When the NiCuAl2(100) surface (Imm2, orthorhombic) (5.5 Å thick layer) is calculated with DFT (PBEsol), the theoretical band gap is 0.0 eV.

We ran DFT (r2SCAN) on beta-SrSi2 (I41/amd) and found that its lattice parameter along the a axis is 4.452 Å and its c lattice constant is 13.81 Å. In experiments on it, a = 4.429, c = 13.842 Å (diffraction).

We ran PBE+D3(BJ) on P_Te (site 3 of 3) in Sb4Se3Te3 (P1, triclinic) (1 in every 9 substituted) and found that its lattice parameter along the a axis is 4.102 Å, its unit-cell parameter b is 7.115 Å, its c lattice constant is 9.899 Å, its mean distance between the dopant and its 6 nearest neighbours is 2.869 Å and its volume change per atom is -2.847 %.

When the (010) surface of AgGaSSe (Cc) (12.3 Å film) is calculated with DFT (PBEsol), the mean nearest-neighbor separation is 2.376 Å, the slab thickness between the outermost nuclei is 11.40 Å and the smallest interatomic separation is 2.287 Å.

When neutral V_Hf (6-fold site) in Hf3Ge2 (P4/mbm, tetragonal) (30-atom cell, Hf-rich growth conditions) is calculated with MACE-MPA-0 (machine-learned potential), the formation enthalpy is 3.0 eV.

We ran hybrid DFT (HSE06) on the (001) surface of ScAlO3 perovskite (Pnma) (9.9 Å film) and found that its theoretical band gap is 5.1 eV.

When the (111) surface of NiCu2 (Fm-3m) (12.7 Å film) is calculated with DFT (PBE), the mean nearest-neighbor separation is 2.353 Å, the slab thickness between the outermost nuclei is 10.56 Å and the smallest interatomic separation is 2.289 Å.

We ran PET-OMat-S (machine-learned potential) on the TaTe4(110) surface (P4/mcc, tetragonal) (9.2 Å thick layer) and found that its surface formation energy is 0.1 J/m².

When PbGeO4 (Cmmm, orthorhombic) is calculated with r²SCAN0 (remark: doubtful: the step to a band edge, which was taken from another method's bands, may not hold here), the theoretical largest gap near EF is 0.969 eV and the theoretical HOMO-LUMO energy gap ΔEHL is 0.969 eV.

When a nanosheet of InSb3Te6 (Cm, monoclinic) (2L) is calculated with DFT (LDA), the theoretical band gap is 0.2 eV.

We ran hybrid DFT (HSE06) on the Ga2AlAsSb2(11-20) surface (P3m1, trigonal) (6.4 Å thick layer) and found that its ionization potential is 5.3 eV.

We ran PBEsol+D3(BJ) on the Li2ClF(110) surface (P4/mmm, tetragonal) (7.2 Å thick layer) (remark: doubtful: the cells may differ in a second way, such as a distortion that only some of them made, so their differences needn't come from the stated change) and found that its electron affinity is 0.5 eV.